Simulation summary

chalcopyrite silver gallium selenide was studied in HSE06, where its calculated Eg (direct) equals 1.40 eV and its calculated band gap with SOC equals 1.36 eV. As measured, AgGaSe2 (I-42d) has a band gap of 1.8 eV (chalcopyrite, 298 K, direct) and a band gap of 1.8 eV (powder, optical band gap).

Within r²SCAN shifted to the HSE06 gap, Yb(SeO3)Cl (Pnma) is found to have a refractive index in the long-wavelength limit of 1.74, an ε∞ of 3.03, a 589 nm refractive index of 1.76, a birefringence Δn at long wavelengths of 0.080, a Δn at 589 nm of 0.084 and a reciprocal dispersive power of 41.

Within r²SCAN+U shifted to the HSE06 gap, Sc2Ti4O9 (Cc) is found to have a refractive index in the long-wavelength limit of 2.26, an ε∞ of 5.10, a 589 nm refractive index of 2.54, a birefringence Δn at long wavelengths of 0.080, a Δn at 589 nm of 0.217 and a direct-transition absorption onset at α = 1 × 10⁴ cm⁻¹ of 2.20 eV.

Within r2SCAN, TiCoGa (P-62m) is found to have a ⟨V_Bader⟩(Ti) of 10.1 Å³, a ⟨V_Bader⟩(Co) of 15.3 Å³ and a ⟨V_Bader⟩(Ga) of 14.9 Å³.

Within r2SCAN, Ba2MgZn3Ge4 (P-4m2) is found to have an average Bader charge of Ba of 1.23 e, an average Bader charge of Mg of 1.53 e, an average Bader charge of Zn of 0.05 e and an average Bader charge of Ge of -1.03 e.

Pa2Np2S7 (Cm) was studied in r²SCAN shifted to the HSE06 gap, where its calculated optical absorption onset relative to Eg equals 0.00 eV, its direct-transition absorption onset at α = 10 × 10⁴ cm⁻¹ equals 0.65 eV, its 589 nm absorption coefficient due to k-conserving transitions equals 19 per μm and its theoretical maximum power conversion efficiency of a 0.5 μm thick solar cell from direct absorption equals 20.2 %.

Within r²SCAN+rVV10, SrSn2Se4 (I222) is found to have an energy separation ΔE to the next valence band of 0.88 eV.

SrFeNiAs2 (I-4m2) was studied in HSE06, where its calculated electronic band gap equals 0.00 eV.

Within r2SCAN, TaZn12 (I4/mmm) is found to have a calculated electronic band gap of 0.00 eV.

Cr3MnAl2 (P4mm) was studied in r2SCAN, where its DOS at EF equals 0.44 per eV per atom.

KIn3Cr2O8(OH)6 (R-3m) was studied in r2SCAN, where its compression modulus equals 42 GPa.

Ba2MnScS5 (Cmc21) was studied in r²SCAN+rVV10, where its effective mass of electrons equals 2.80 mₑ.